We ran r²SCAN+rVV10 on La6InGa (P4/mmm) and found that its volume per atom is 30.7 Å^3/atom.

We ran HSE06 on orthorhombic BeCsH3 (#62) and found that its calculated VBM–CBM gap is 5.29 eV.

We ran r²SCAN+rVV10 on cubic ordered PbTe0.75Se0.25 (#221) and found that its formation energy from the elements is -0.51 eV/atom.

We ran the Bethe-Salpeter equation (on r²SCAN's bands, from HSE06's gap) on orthorhombic Nb2CaO4 (#57) (gap: HSE06) and found that its optical gap (first bright exciton, based on the HSE06 fundamental gap) is 2.24 eV.

We ran r²SCAN+rVV10 on cubic Ga4Rb3SbBr12 (#197) and found that its net magnetic moment μ is 0.00 Bohr magnetons per atom.

We ran phonons alone in PBEsol, at 300 K on tetragonal Pt3PdLi4H4 (#123) and found that its electron λ_mfp(300 K) is 27.1 nm.

We ran r²SCAN on rhombohedral Pb3Li13 (#166) and found that its calculated VBM–CBM gap is 0.00 eV.

We ran HSE06 on tetragonal double perovskite GaSr2SbO6 and found that its net magnetic moment μ is 0.00 Bohr magnetons per atom.

When cubic BiHgNa (#216) is calculated with r²SCAN, the volume per atom is 28.9 Å^3/atom.

We ran a learned potential on rhombohedral Sn2NaSb2 (#166) (pair: Sb Sn) and found that its lowest two-atom swap energy from a machine-learned potential (MLIP-relaxed cells, no DFT relaxation) is 0.48 eV and its machine-learned potential energy difference, lowest competing ordering minus the given structure, in cells relaxed by that potential and not by DFT (smallest cells, or any size if clearly below that structure) is 47 meV atom⁻¹.

When tetragonal Na4KH4F (#87) (start: r²SCAN) is calculated with G0W0 from r²SCAN, the lowest direct QP gap from one-shot GW starting from r2SCAN is 7.33 eV and the Eg,dir − Eg (G0W0 on r2SCAN) is 0.37 eV.

When tetragonal CaS2C2N2 (#115) is calculated with r²SCAN, the volume per atom is 18.4 Å^3/atom. When CaS2C2N2 (C2/c) is measured, the volume is 17.37 Å³/atom (diffraction).

When trigonal TiHf2S6 (#162) is calculated with r²SCAN+rVV10, the formation energy from the elements is -1.70 eV/atom.

We ran r²SCAN, of the electrons alone, at long wavelengths on tetragonal GaSc2Se2F5 (#119) and found that its n is 1.936 and its birefringence is 0.047.

When tetragonal Rh2CsS2 (#139) is calculated with r²SCAN, the theoretical density is 6.02 g cm⁻³, the energy relative to the most stable decomposition products is 136 meV atom⁻¹, the cohesive energy Ec is 4.13 eV/atom and the Fermi-level density of states is 0.70 per eV per atom.

We ran PBE on rhombohedral LiSbS2 (#166) and found that its net magnetic moment μ is 0.00 Bohr magnetons per atom.

When monoclinic Sn2InBr5 (#14) is calculated with r²SCAN+rVV10, the net magnetic moment μ is 0.00 Bohr magnetons per atom.

We ran PBE on tetragonal Na2CsHSe2 (#107) and found that its volume per atom is 28.2 Å^3/atom.

We ran r²SCAN on tetragonal GaTlSe2 (#140) and found that its optical dielectric constant is 8.51. Experiment gives GaTlSe2 (C2/c) an electronic permittivity of 7.84 (in the basal plane, 300 K, Wemple-DiDomenico fit to the visible and near-infrared index).

We ran r²SCAN+rVV10 on tetragonal SiSeS (#98) and found that its theoretical density is 3.19 g cm⁻³, its energy relative to the most stable decomposition products is 29 meV atom⁻¹ and its cohesive energy Ec is 4.13 eV/atom. In experiments on SiSeS (phase not stated), the density is 2.63 g/cm³ (orthorhombic, shock-synthesised).

When Ba2Sr2As2O (I4/mmm) is calculated with r²SCAN, the theoretical density is 4.92 g cm⁻³, the energy relative to the most stable decomposition products is -59 meV atom⁻¹ and the cohesive energy Ec is 4.20 eV/atom.

When SbAsO4 (P21/m) is calculated with HSE06, the calculated minimum vertical gap between the valence and conduction bands is 4.93 eV and the calculated band gap with SOC is 4.66 eV.

When hexagonal Mo2BaN4 (#182) is calculated with PBEsol, the volume per atom is 17.4 Å^3/atom.

We ran r²SCAN+rVV10 on Li3SeCl (R3m) and found that its volume per atom is 19.2 Å^3/atom.